{"formula": "monoclinic VKO2F2", "sg": "#11", "xc": "r2SCAN+rVV10", "magnetic moment per atom [μ_B/atom]": 0.00}
{"formula": "orthorhombic In2MgS4", "sg": "#74", "xc": "r2SCAN+rVV10", "atomic volume [A^3/atom]": 22.0, "expt.": "In2MgS4 (Fd-3m): volume = 21.80 Å³/atom (diffraction)"}
{"formula": "tetragonal Hf2SiAsTe2", "sg": "#115", "xc": "phonons alone in PBEsol, at 300 K", "300 K mean free path of conduction electrons [nm]": 15.7}
{"formula": "trigonal CeAg2Br6", "sg": "#162", "xc": "r2SCAN+rVV10", "calculated Kane energy EP of the lowest direct interband transition [eV]": 0.00, "calculated energy of the absorption threshold above the fundamental gap [eV]": 0.14}
{"formula": "rhombohedral NaAsF6", "sg": "R-3", "xc": "a symmetry test for piezoelectricity", "largest ratio of the squared effective piezoelectric coefficient e31,f to the absolute permittivity [GPa]": 0.0, "hydrostatic piezoelectric charge coefficient [pC/N]": 0.0, "maximum shear-mode piezoelectric charge coefficient [pC/N]": 0.0, "maximum thickness-shear mode (TSM) coupling k² [%]": 0.0}
{"formula": "monoclinic CrGa2S4", "sg": "#12", "xc": "r2SCAN+rVV10", "maximum magnetic moment on an individual atom [μB]": 3.27, "μ0M [T]": 0.00, "energy advantage of parallel spin alignment over the best alternative arrangement [meV per magnetic atom]": -22.7}
{"formula": "tetragonal IrLiSi4", "sg": "#140", "xc": "DFT-r2SCAN", "energy relative to competing phases [meV per atom]": 69, "density of states at the Fermi level [per eV per atom]": 0.06}
{"formula": "cubic MgLiBO3", "sg": "#198", "xc": "DFT-r2SCAN", "atomic volume [A^3/atom]": 10.3}
{"formula": "cubic NaKH2", "sg": "#227", "xc": "r2SCAN+rVV10", "magnetic moment per atom [μ_B/atom]": 0.00}
{"formula": "orthorhombic SbSF", "sg": "#62", "xc": "DFT-r2SCAN", "calculated VBM–CBM gap [eV]": 2.45}
{"formula": "orthorhombic PbS", "sg": "#71", "xc": "DFT-r2SCAN", "theoretical density [g cm⁻³]": 6.98, "energy relative to competing phases [meV per atom]": 31, "cohesive energy of the solid [eV atom⁻¹]": 3.52, "expt.": "PbS (Fm-3m): cohesive energy = 574.2 kJ/mol, or 2.976 eV per atom (298.15 K, atomisation enthalpy at 298 K); PbS (galena, Fm-3m): density = 7.6 g/cm³"}
{"formula": "tetragonal Cd4Mg4Ba", "sg": "#139", "xc": "DFT-PBEsol", "theoretical density [g cm⁻³]": 5.10, "density of states at the Fermi level [per eV per atom]": 0.46}
{"formula": "monoclinic PbCN2", "sg": "#12", "xc": "DFT-HSE06", "calculated VBM–CBM gap [eV]": 2.24}
{"formula": "hexagonal ZnNa4PCl3", "sg": "#194", "xc": "DFT-r2SCAN", "atomic volume [A^3/atom]": 21.5}
{"formula": "ScTeCl", "sg": "C2/m", "xc": "r2SCAN+rVV10", "magnetic moment per atom [μ_B/atom]": 0.00}
{"formula": "rhombohedral Sc2Br3Cl3", "sg": "#146", "xc": "r2SCAN+D4", "theoretical density [g cm⁻³]": 3.18, "energy relative to competing phases [meV per atom]": 4}
{"formula": "Mn3Br8", "sg": "C2/m", "xc": "DFT-HSE06", "calculated VBM–CBM gap [eV]": 0.25}
{"formula": "orthorhombic AlPS4", "sg": "#23", "xc": "DFT-HSE06", "calculated VBM–CBM gap [eV]": 3.55}
{"formula": "tetragonal SiS2", "sg": "I-42d", "xc": "DD-r2SCANH", "calculated VBM–CBM gap [eV]": 4.84}
{"formula": "monoclinic Sn3Cu2Tl2Se8", "sg": "#12", "case": "temperature: 300", "xc": "Boltzmann equation in PET-MAD, on a structure that the potential relaxed and DFT didn't", "phonon mean free path at 50% cumulative lattice thermal conductivity at 300 K (BTE, machine-learning potential) [nm]": 3.9}
{"formula": "orthorhombic Pb3Sr3BaSi", "sg": "#44", "xc": "DFT-r2SCAN", "formation energy [eV atom⁻¹]": -0.65}
{"formula": "Bi2PoTe2", "sg": "R-3m", "xc": "r2SCAN with spin-orbit coupling", "signed inversion gap at the r2SCAN level (positive if normal, negative if inverted) [eV]": -0.72}
{"formula": "Cs2PtP2", "sg": "I4/mmm", "xc": "DFT-r2SCAN", "magnetic moment per atom [μ_B/atom]": 0.00}
{"formula": "NaLiH2", "sg": "R-3m", "xc": "DFT-r2SCAN", "atomic volume [A^3/atom]": 10.9}